Simulation summary

InGaAsSb [P3m1], +4.5% shear strain between [0001] and [1-100] by DFT (r2SCAN) (remark: without LO-TO splitting) -> highest zone-center phonon 238 cm-1
Ba3Si2 [P43212, No. 96] by DFT (PBEsol) (remark: without LO-TO splitting) -> highest zone-center phonon 342 cm-1
KTaO3 [Pm-3m], +0.8% biaxial strain in the (111) plane by DFT (r2SCAN) (remark: without LO-TO splitting) -> highest zone-center phonon 526 cm-1 [measured: unstrained KTaO3 (Pm-3m): highest zone-centre phonon = 543 cm⁻¹ (powder, 300 K, infrared reflectivity)]
CuPt-ordered Ga2PAs [R3m], +3% uniaxial strain along [0001], other dimensions held by DFT (PBE) (remark: without LO-TO splitting) -> highest zone-center phonon 316 cm-1
ScSbO4 [P-4m2, No. 115] by DFT (PBEsol) (remark: without LO-TO splitting) -> highest zone-center phonon 667 cm-1
Al3NP2 [P3m1, No. 156], (0001) in-plane biaxial strain of -3% by SevenNet-l3i5+D3(BJ) (machine-learned potential) (remark: without LO-TO splitting) -> highest zone-center phonon 626 cm-1
SiC [P63/mmc, No. 194], [11-20] axis strained by +2%, remaining dimensions unchanged by non-SCC DFTB (tight binding) (remark: without LO-TO splitting) -> highest zone-center phonon 1070 cm-1 [measured: unstrained SiC (3C (zinc blende), F-43m): highest zone-centre phonon = 797.5 cm⁻¹ (292 K, FTIR reflectance)]
gamma TiAl by WC (remark: without LO-TO splitting) -> highest zone-center phonon 313 cm-1
PbCdI4 [P3m1] by PET-OMat-S+D3(BJ) (machine-learned potential) (remark: without LO-TO splitting) -> highest zone-center phonon 137 cm-1
MoVSi [F-43m, No. 216] by MACE-MPA-0 (machine-learned potential) (remark: without LO-TO splitting) -> highest zone-center phonon 258 cm-1
β-GaS [P63/mmc, No. 194], (0001) in-plane biaxial strain of +3% by PBE+D3(BJ) (remark: without LO-TO splitting) -> highest zone-center phonon 338 cm-1 [measured: unstrained GaS (layered hexagonal, P63/mmc): highest zone-centre phonon = 359 cm⁻¹ (Raman spectroscopy)]
4H-Ge, (0001) in-plane biaxial strain of -2% by PET-OMAD-S (machine-learned potential) (remark: without LO-TO splitting) -> highest zone-center phonon 294 cm-1 [measured: unstrained Ge (diamond type, Fd-3m): highest zone-centre phonon = 301 cm⁻¹ (Raman scattering)]
TiTaNbC3 [I4mm, No. 107] by SevenNet-l3i5 (machine-learned potential) (remark: without LO-TO splitting) -> highest zone-center phonon 720 cm-1
Na2ClBr [R-3m, No. 166], (10-10) in-plane biaxial strain of -1% by DFT (PBE) (remark: without LO-TO splitting) -> highest zone-center phonon 199 cm-1
Bi2SeTe2, sheet by DFT (r2SCAN) (remark: without LO-TO splitting) -> highest zone-center phonon 161 cm-1
Mn3PdFe3 [R3, No. 146] by PET-OMat-S (machine-learned potential) (remark: without LO-TO splitting) -> highest zone-center phonon 229 cm-1
Cd5HgTe6 [P3m1] by Stillinger-Weber (force field) (remark: without LO-TO splitting) -> highest zone-center phonon 203 cm-1
trigonal K3NaCr2O8 by DFT (PBE) (remark: without LO-TO splitting) -> highest zone-center phonon 959 cm-1 [measured: highest zone-centre phonon = 943.5 cm⁻¹ (powder, 297 K, infrared absorption)]
HfZrN2 [P-6m2], -1.2% biaxial strain in the (0001) plane by PET-MAD-S 1.6 (machine-learned potential) (remark: without LO-TO splitting) -> highest zone-center phonon 659 cm-1
Sc2Se2Te, atomically thin sheet by DFT (PBE) (remark: without LO-TO splitting) -> highest zone-center phonon 273 cm-1
CdCl2 [R-3m, No. 166], [0001], [1-100] shear strain component = +3% by PBE+D3(BJ) (remark: without LO-TO splitting) -> highest zone-center phonon 225 cm-1
CdHgTe2 [P3m1, No. 156] by DFT (PBE) (remark: without LO-TO splitting) -> highest zone-center phonon 144 cm-1
TiSiC2 [R3m] by PET-OMat-S+D3(BJ) (machine-learned potential) (remark: without LO-TO splitting) -> highest zone-center phonon 757 cm-1
Al3P2As [I-4m2, No. 119] by DFT (PBE) (remark: without LO-TO splitting) -> highest zone-center phonon 434 cm-1